When marcasite LiO2 in Pnnm is calculated with r2SCAN+rVV10, the computed VBM–CBM gap is 0.38 eV. We ran r2SCAN on Ba2MnAlN3 in C2/c and found that its computed VBM–CBM gap is 0.57 eV. We ran r2SCAN on CsClO4 in I41/amd and found that its computed VBM–CBM gap is 6.52 eV. We ran r2SCAN on pre-perovskite PbTiO3 in I4/m and found that its computed VBM–CBM gap is 2.64 eV. When ScGaTe2Se in P21/m is calculated with r2SCAN+rVV10, the computed VBM–CBM gap is 0.85 eV. When Ga4Ge3 in I4/mmm is calculated with r2SCAN, the computed VBM–CBM gap is 0.00 eV. We ran r2SCAN+U on Ba2MnF7 in P21 and found that its computed VBM–CBM gap is 2.04 eV. We ran HSE06 on Cs3Na2Al3TiF18 in Cm and found that its computed VBM–CBM gap is 6.73 eV. We ran DD-RSH-CAM with spin-orbit coupling on post-aragonite SrCO3 in Pmmn and found that its computed VBM–CBM gap is 9.13 eV. In experiments on ZnGa2Se4 (I-42m), the band gap is 2.32 eV (defective stannite, single crystal, 298 K, optical absorption). When defect stannite ZnGa2Se4 in I-42m is calculated with HSE06, the computed VBM–CBM gap is 2.13 eV. We ran GW (G0W0 from HSE06) on KGa2Te6Cl9 in P1 (start: HSE06) and found that its computed VBM–CBM gap is 3.19 eV. Experimentally, CaCl2 (Pnnm) has a band gap of 10.5 eV (single crystal, XPS and quantum yield). When CaCl2 in P42/mnm is calculated with HSE06, the computed VBM–CBM gap is 6.90 eV.